Computed values

Q: What does PBE+U give for La3YMn2O8 in P4mm?
A: The volume is 14.7 Å³/atom.

As measured, LiI (Fm-3m) at ambient pressure has a volume of 27.00 Å³/atom (diffraction).
Q: What does PET-OMat-S (machine-learned potential) give for LiI in Fm-3m (at 2 GPa)?
A: The volume is 25.0 Å³/atom.

In experiments on Sn (I41/amd), the volume is 27.05 Å³/atom (diffraction).
Task: estimate the r²SCAN result for simple cubic Sn.
Answer: volume 28.6 Å³/atom

Q: What does PET-OMAD-S (machine-learned potential) give for ordered In0.5Ga0.5Sb0.75P0.25 in R3m (+1.5% uniaxial strain along [11-20])?
A: The volume is 29.3 Å³/atom.

Experimentally, unstrained BaGe (Cmcm) has a volume of 32.45 Å³/atom (diffraction).
Q: What does GGA-PBE give for BaGe in Cmcm (-1% uniaxial strain along [001])?
A: The volume is 33.7 Å³/atom.

Measurements on unstrained ThGeO4 (I41/amd) find a volume of 14.24 Å³/atom (diffraction).
Task: estimate the SevenNet-0 (machine-learned potential) result for ThGeO4 in I4_1/amd (-1% uniaxial strain along [100]).
Answer: volume 14.6 Å³/atom

Task: estimate the GFN1-xTB (tight binding) result for ordered Ge0.2Si0.8C in P3m1.
Answer: volume 11.5 Å³/atom

In the lab, CO2 (Pa-3) shows a volume of 14.82 Å³/atom (150 K, diffraction).
Task: estimate the GGA-PBE result for α-quartz-type CO2.
Answer: volume 7.3 Å³/atom

As measured, CoSb3 (Im-3) has a volume of 23.69 Å³/atom (diffraction).
Q: What does optB88-vdW give for skutterudite CoSb3?
A: The volume is 24.6 Å³/atom.

Task: estimate the PET-OMat-S (machine-learned potential) result for ordered LiAl0.5In0.5I3 in Fm-3m.
Answer: volume 43.1 Å³/atom

Experimentally, NiO (Fm-3m) has a volume of 9.11 Å³/atom (diffraction).
Q: What does CHGNet 0.3.0 (machine-learned potential) give for NiO in R-3m?
A: The volume is 9.4 Å³/atom.

Q: What does GGA-PBE give for PtCoO2 in R-3m?
A: The volume is 10.6 Å³/atom.

Q: What does PET-OMat-S (machine-learned potential) give for IrCo2Ni in P4/mmm (remark: not the ground state)?
A: The volume is 11.9 Å³/atom.

Measurements on unstrained Ta4AlC3 (P63/mmc) find a volume of 12.64 Å³/atom (293 K, diffraction).
Q: What does r²SCAN give for Ta4AlC3 MAX phase (-2.4% biaxial strain in the (0001) plane)?
A: The volume is 12.4 Å³/atom.

Task: estimate the r²SCAN result for InAlSb2 in R3m.
Answer: volume 32.3 Å³/atom

Task: estimate the PET-MAD-S 1.6 (machine-learned potential) result for ZrSi5N8 in I-4.
Answer: volume 10.5 Å³/atom

Task: estimate the GGA-PBE result for ScYN2 in P3m1.
Answer: volume 15.6 Å³/atom

As measured, SiC (P63mc) has a volume of 10.34 Å³/atom (diffraction).
Task: estimate the DFT-LDA result for 2H-SiC (started as wurtzite).
Answer: volume 10.1 Å³/atom

Q: What does GGA-PBEsol give for HfZrGe2Se8 in Pmm2 (at 7.5 GPa)?
A: The volume is 20.7 Å³/atom.

Task: estimate the PET-MAD-S 1.6 (machine-learned potential) result for Zn3SSe2 in P-3m1.
Answer: volume 17.9 Å³/atom

Q: What does PET-MAD-S 1.6 (machine-learned potential) give for HfTiVN3 in P3m1 (at 8 GPa)?
A: The volume is 9.7 Å³/atom.

Task: estimate the GGA-PBE result for WMoN2 in Pmm2 (-1% biaxial strain in the (100) plane).
Answer: volume 10.1 Å³/atom

In experiments on TaTe2 (C2/m), the volume is 26.32 Å³/atom (diffraction).
Task: estimate the DFT-LDA result for TaTe2 in P6_3/mmc.
Answer: volume 25.1 Å³/atom

Q: What does GGA-PBEsol give for ordered Sn0.0625Si0.4375Ge0.5 in P-4m2?
A: The volume is 22.0 Å³/atom.